Simulation summary

We ran HSE06@PBE on MgF2 (space group Pa-3) and found that its calculated energy band gap is 9.38 eV. In experiments on MgF2 (P42/mnm), the optical gap is 11.8 eV (single crystal).

When a sheet of GeC is calculated with GGA-PBEsol, the calculated energy band gap is 2.09 eV.

When a (010) surface slab of CoPtSi2 (~12 Å thick, indexed on the ordered crystal's axes, outermost Pt replaced by Ir) is calculated with GGA-PBEsol, the calculated energy band gap is 0.00 eV.

When monoclinic Hf3ZrS4Se4 (space group Pm) is calculated with HSE, the calculated energy band gap is 1.02 eV.

We ran PBE0@PBE on trigonal MgGeN2 (space group P3m1) and found that its calculated energy band gap is 2.14 eV. Experiment gives MgGeN2 (Pna21) a band gap of 4.28 eV (film, optical transmittance).

When CuPt-ordered InGaP2 (space group R3m) is calculated with HSE06@PBE, the calculated energy band gap is 1.45 eV. In experiments on it, the band gap is 1.85 eV (CuPt-ordered, 298 K, ordered alloy, smallest gap observed).

When the (111) surface of vacancy-ordered double perovskite Cs2SnI6 (20.0 Å thick film) is calculated with r²SCAN, the calculated energy band gap is 0.45 eV.

When tetragonal Na2Se (space group I4/mmm) is calculated with GW (G0W0 from PBE), the calculated energy band gap is 3.26 eV.

We ran PBE0@PBE on Ga3Te2Se (space group Cm) and found that its calculated energy band gap is 1.90 eV. Experimentally, Ga3Te2Se (alloy, C2/m) has a band gap of 1.78 eV (nanostructure, room-temperature photoluminescence).

We ran TPSS on the (100) surface of tetragonal BiSi2TaO8 (space group I-4m2) (10.3 Å thick film) and found that its calculated energy band gap is 2.44 eV.

We ran GGA-PBE on SrHfZn3CdSb4 (space group Pm) and found that its calculated energy band gap is 0.00 eV.

We ran r²SCAN on hR6-CaSi2 and found that its calculated energy band gap is 0.00 eV. When CaSi2 (R-3m) is measured, the band gap is 0 eV (6-layer polytype, metallic, no gap).

We ran optB86b-vdW on a 2D sheet of monoclinic HfZr2S6 (space group C2/m) (2 layers thick) and found that its calculated energy band gap is 1.01 eV.

When the (11-20) surface of trigonal HgGeNAs (space group P3m1) (5.8 Å thick film) is calculated with TPSS (remark: doubtful: the gap is so narrow that the bands may be crossed or inverted), the calculated energy band gap is 0.13 eV.

When the (11-20) surface of trigonal Ge3C (space group P3m1) (9.0 Å thick film) is calculated with revPBE+D3(BJ), the calculated energy band gap is 0.00 eV.

We ran r2SCAN+D3(BJ) on the (110) surface of tetragonal Li2ClF (space group P4/mmm) (4.8 Å thick film) (remark: doubtful: the cells may differ in a second way, such as a distortion that only some of them made, so their differences needn't come from the stated change) and found that its calculated energy band gap is 7.24 eV.

We ran DFT-LDA on the (11-20) surface of rhombohedral Ca2SeTe (space group R-3m) (4.4 Å thick film) and found that its calculated energy band gap is 2.67 eV.

We ran PBE+D3 on monoclinic Cd3HgS2Se2 (space group Cm) and found that its calculated energy band gap is 0.30 eV.

We ran B3LYP on tetragonal TaPO5 (space group P4/nmm) and found that its calculated energy band gap is 5.70 eV.

When the (100) surface of orthorhombic HfO2 (space group Pca2_1) (5.2 Å thick film) is calculated with HSE06@PBE, the calculated energy band gap is 5.94 eV. As measured, bulk HfO2 (phase not stated) has a band gap of 5.8 eV (approximate).

We ran WC on tetragonal Ti2CoIrSb2 (space group P-4m2) and found that its calculated energy band gap is 0.86 eV.

We ran HSEsol on the (010) surface of orthorhombic HfTiO4 (space group P2_12_12) (10.2 Å thick film) and found that its calculated energy band gap is 4.46 eV. Experiment gives HfTiO4 (orthorhombic, Pbcn) an optical gap of 3.42 eV (nanostructure, nanocrystalline sputtered film, allowed indirect transition, optical transmission).

When a 2D sheet of rhombohedral Al2SeS (space group R3m) (layer count 1) is calculated with PBE+D3(BJ), the calculated energy band gap is 2.07 eV.

When a 2D sheet of WMoSe3S is calculated with HSE, the calculated energy band gap is 2.02 eV.